Calculations on AlGaTeSSe in Pc (+2.25% shear strain between [100] and [010]) with PET-OMat-S+D3(BJ) (machine-learned potential) yield a strain energy of 1.031 meV per atom and a shearing stress of 0.538 GPa.
With SevenNet-0 (machine-learned potential), we obtain for zirconium chromium nitride (Zr₅CrN₆) in C2/m (remark: not the ground state) a bulk modulus of 245 GPa.
Calculations on cadmium molybdenum fluoride (CdMoF₆) in R3̄ (biaxial ε∥ = +0.8%, (0001) plane) with PBEsol0 yield a largest on-site spin moment of 1.289 μB.
Calculations on Al₇As₃Bi₂P₂ in R3m (biaxial ε∥ = +0.8%, (0001) plane) with r2SCAN yield a strain component in the direction normal to (0001) of -0.390 %.
Calculations on zinc-blende HgS with r2SCAN yield a length of lattice vector a of 5.938 Å, a crystal density of 7.380 g/cm^3, a mean nearest-neighbour distance of 2.571 Å, a shortest S–neighbor distance in the first coordination shell of 2.571 Å and a first-shell S bond distance (max.) of 2.571 Å. Experimentally, it has a = 5.851 Å (zinc blende, 298 K) and a density of 7.7 g/cm³ (zincblende, 300 K).
With PBEsol, we obtain for cesium indium bismuth iodide (Cs₂InBiI₆) in R3 (shear strain of +1.5% between the [11̄00] and [0001] directions) (remark: doubtful: the cells may differ in a second way, such as a distortion that only some of them made, so their differences needn't come from the stated change) a CBM effective mass of 0.09 m_e.
Calculations on In4AlP4As in R3m (+2% biaxial strain in the (11-20) plane, other dimensions held) with HSE06 yield a mean nearest-neighbour distance of 2.534 Å, a shortest In–neighbor distance in the first coordination shell of 2.568 Å and a first-shell In bond distance (max.) of 2.676 Å.
Calculations on intermetallic Rh₂CuAl₃ in P4/mmm with SevenNet-l3i5 (machine-learned potential) yield a bulk modulus of 170 GPa.
Calculations on intermetallic Ta₄CoAl₃ in Cm with HSE06 yield a total magnetic moment per atom of 0.32 Bohr magnetons per atom.
With PBEsol, we obtain for lanthanum palladium platinum silicide (La₄PdPt₃Si₄) in P1 (C2 configuration) a density of states N(E) averaged over approximately EF ± 0.4 eV of 0.667 states/eV per atom.
Calculations on aluminum gallium nitride (Al₅Ga₃N₈) in C222 ([100] axis strained uniaxially by +1.5%) with PET-MAD-S 1.6 (machine-learned potential) yield a volume per atom of 8.7 Å³/atom.
Calculations on lithium silver indium selenide (LiAgIn₂Se₄) in I4̄ (biaxial ε∥ = +1%, (100) plane) with r2SCAN yield a volume per atom of 27.4 Å³/atom.
With ωB97X, we obtain for 1T-HfSe₂ a calculated minimum direct band gap of 6.529 eV. In experiments on it, the smallest direct gap is 2.02 eV (1T, reflectivity).
With PET-MAD-S 1.6+D3(BJ) (machine-learned potential), we obtain for Hg₃SeTe₂ in Cm (Imm2 configuration) a volume per atom of 32.9 Å³/atom.
Calculations on intermetallic RhCoAl₂ in P4/mmm (P4/mmm atomic arrangement with 67% mixed pairs) with r2SCAN (remark: doubtful) yield a total magnetic moment per atom of 0.06 Bohr magnetons per atom.
Calculations on intermetallic Mo₄Pt₅Pd in P4/mmm with r2SCAN yield a volume per atom of 15.1 Å³/atom.
With r2SCAN, we obtain for intermetallic YbPt₅ in Cm a density of states N(E) averaged over approximately EF ± 0.4 eV of 0.882 states/eV per atom.
With LDA, we obtain for TaMnIr2 in P4/mmm (spins up-up-down) (remark: doubtful) an energy relative to the solution from a ferromagnetic initial guess of 24.21 meV per Mn atom.
With LAK, we obtain for B2 AlRh (+1.5% (001) biaxial strain, out-of-plane dimension fixed) a density of states N(E) averaged over approximately EF ± 0.2 eV of 0.295 states/eV per atom, a ⟨vF⟩ of 5.303 10⁵ m/s, a strain energy of 8.477 meV per atom and an average in-plane stress (tensile positive) of 6.466 GPa.
With LDA, we obtain for vanadium molybdenum germanide (V₂MoGe₂) in P4/mbm a density of states N(E) averaged over approximately EF ± 0.2 eV of 0.945 states/eV per atom.
Calculations on NaCrS2 in P-3m1 with LDA yield a total magnetic moment per atom of 0.75 Bohr magnetons per atom.
With SevenNet-l3i5 (machine-learned potential), we obtain for calcium lead selenide (CaPb₂Se₃) in I4/mmm a volume per atom of 29.0 Å³/atom.
Calculations on Al₄CCa₄N₃P₄ in I4mm with PBEsol yield a crystal density of 2.920 g/cm^3, a mean nearest-neighbour distance of 2.031 Å, a length of lattice vector a of 5.341 Å, a unit-cell parameter c of 17.79 Å and an average Al-site bond length (4 nearest neighbors) of 2.498 Å.
With r2SCAN, we obtain for O₆SbYZn₂ in R3 a CBM effective mass of 0.32 m_e.